Calculated properties

Task: estimate the HSE06 result for ordered Mo0.5W0.5S2 (space group P-6m2, no. 187) ((0001) plane strained biaxially by -1%).
Answer: calculated smallest direct gap 2.153 eV
Experimentally, unstrained Mo0.5W0.5S2 (alloy, P63/mmc) has a smallest direct gap of 1.92 eV (80 K, reflectance).

Q: What does PW91 give for Sn3HfS8 (space group R-3m, no. 166)?
A: The calculated smallest direct gap is 0.804 eV.

Q: What does PBE give for In2Pb3O5F2 (space group I4/mmm, no. 139)?
A: The calculated smallest direct gap is 2.118 eV.

Task: estimate the rev-vdW-DF2 result for Bi2Cd2Se5 (space group P-3m1, no. 164).
Answer: calculated smallest direct gap 0.284 eV

Q: What does r²SCAN+rVV10 give for GaIn3Te2Se2 (space group P3m1, no. 156) ((0001) plane strained biaxially by +1%)?
A: The calculated smallest direct gap is 0.381 eV.

Q: What does PBE give for NbTaLi2O6 (space group R3, no. 146)?
A: The calculated smallest direct gap is 3.467 eV.

Task: estimate the r²SCAN+rVV10 result for ordered Hf0.25Zr0.75S2 (space group P-42m, no. 111).
Answer: calculated smallest direct gap 1.249 eV

Q: What does LDA give for a nanosheet of germanium monoselenide (uniaxial ε = +1.2% along the shortest lattice translation)?
A: The calculated smallest direct gap is 0.978 eV.